As measured, CuReO4 (I41cd) has a bulk modulus of 26 GPa (295 K, synchrotron X-ray diffraction in a diamond anvil cell with helium). r²SCAN predicts that CuReO4 in Pnma has a bulk modulus B_0 of 34 GPa. r²SCAN predicts that Mo5CuZn3Al11 in C2 has a cell volume per atom of 15 Å3/atom. r²SCAN gives NaOH·H2O in Pbca a bulk modulus B_0 of 21 GPa. BEEF-vdW gives Ca5LaCu16Al7 in I4mm a heat of formation of -0.3 eV atom⁻¹. In experiments on Sc2O3 (Ia-3), the band gap is 5.7 eV. HSE predicts that Sc2O3 in Pbcn has a computed bandgap energy of 5.4 eV. r²SCAN gives Sc6Ir2O in P21/c a heat of formation of -1.3 eV atom⁻¹. r²SCAN predicts that Zr6Ta5C10O2 in P-3m1 has a magnetization M of 0.0 μB per atom. r²SCAN gives BaW4B4 in C2/m a density of 10.00 g/cc, an energy relative to competing phases of 184 meV per atom and a crystal binding energy relative to isolated atoms of 6.67 eV atom⁻¹. r2SCAN+rVV10 predicts that CsAg2VSe4 in Ama2 has a cell volume per atom of 29 Å3/atom. Experimentally, Fe3Ge (P63/mmc) has a volume of 12.21 Å³/atom (diffraction). r²SCAN predicts that Fe3Ge in Fm-3m has a cell volume per atom of 12 Å3/atom. r²SCAN predicts that the Co5Ge(203) surface in Cmme has a surface formation energy of 1.9 J/m2. GGA-PBEsol predicts that Zn12As7Te2 in C2/m has a shear modulus G of 25 GPa and a Young's modulus of 66 GPa. the study of adsorption in HSE06 (starting from r2SCAN's structures) gives the orthorhombic Cr2Mo3O12(100) surface (slab: large) a HSE06 adsorption energy of F of 1.25 eV. r²SCAN predicts that PbYO in P4/nmm has a bulk modulus B_0 of 73 GPa. r2SCAN+rVV10 predicts that LiTi5O4 in P63/mmc has a bulk modulus B_0 of 179 GPa. r2SCAN+rVV10 gives AgIn2AlSb2Te2 in P-4m2 a magnetization M of 0.0 μB per atom.